* Co₄AlLiSe₈ [No. 216]: WC calculated direct band gap 0.348 eV
* ordered Hf₀.₄Zr₀.₂Ti₀.₄S₂, ultrathin sheet: HSE06 calculated direct band gap 1.858 eV
* ordered Mg₀.₇₅Zn₀.₂₅O [No. 166]: r2SCAN calculated direct band gap 4.088 eV
* ScAgCs₂F₆ [No. 225], with the lattice vectors of Cs₂AgGaF₆: PBE calculated direct band gap 4.000 eV
* Cd2Ga2O5 [P-3m1], at 6 GPa: PBE0@PBE calculated direct band gap 2.930 eV
* CaPbF4 [P4/mmm]: GW (G0W0 from PBE) calculated direct band gap 7.269 eV
* SnHfS₃O [No. 8]: HSE06@PBE calculated direct band gap 1.424 eV
* NiNa₂O₂ [No. 71], +3% uniaxial strain parallel to [100]: GW (G0W0 from PBE) calculated direct band gap 2.498 eV
* ordered Hg₀.₂₅Zn₀.₇₅S₀.₇₅Te₀.₂₅ [No. 8], -0.75% uniaxial strain parallel to [001]: HSE06+D3(BJ)-ATM calculated direct band gap 0.989 eV
* LiZnN [F-43m], -0.8% biaxial strain in the (110) plane: r2SCAN+D3(BJ) calculated direct band gap 1.124 eV; vs measured: unstrained LiZnN (F-43m): band gap 1.98 eV (photoacoustic spectroscopy)
* Sc₂Ge₂Se₂S₃ [No. 156]: LDA (VWN) calculated direct band gap 0.870 eV
* BiAsSe₂Te [No. 160]: PBE calculated direct band gap 0.420 eV
* wurtzite CdSe, shear strain of +1.5% between the [112̄0] and [11̄00] directions: HSEsol calculated direct band gap 1.575 eV; vs measured: unstrained CdSe (P63mc): band gap 1.73 eV (bulk)
* 3R-MoSSe [R3m], +2% biaxial strain in the (0001) plane, other dimensions held: HSE06@PBE calculated direct band gap 1.898 eV
* Pb2ZrHfO6 [R3m]: HSE06@PBE calculated direct band gap 4.095 eV
* In4Ga3AlN8 [Pm]: PBE calculated direct band gap 0.385 eV